[DFT-HSE06] chalcopyrite MgSiAs2: calculated direct band gap = 1.78 eV, calculated band gap with SOC = 1.73 eV [measured: band gap = 1.83 eV, optical gap = 1.83 eV (at an unstated temperature)]
[DFT-HSE06] SrAl2Si2O8 (P-3c1): calculated direct band gap = 6.57 eV
[the study of a defect (r2SCAN, against HSE06's band edges)] HgZn3S4 (Pmn21, orthorhombic), As atom occupying a S lattice site (As_S): defect formation energy (DFE) with E_F at the center of the band gap, under defect-favoring growth conditions = 1.56 eV
[DFT-r2SCAN] La3Pt4Zn4 (Immm, orthorhombic), (011) facet: molecular H2 adsorption energy (DFT, r2SCAN) = -0.10 eV
[DFT-r2SCAN] PtICl (P-1), (100) surface: ionization potential (IP) = 6.03 eV
[DFT-r2SCAN] Hf3BN2 (P-3m1, trigonal): magnetic moment per atom = 0.00 Bohr magnetons per atom
[a fit to the RPA's screening (on r2SCAN's bands)] ilmenite-type ZnSnO3: screening parameter μ = 1.44 Å⁻¹
[DFT-r2SCAN] TaW4 (R-3m, rhombohedral), (01-15) facet: E_surf = 3.40 J/m2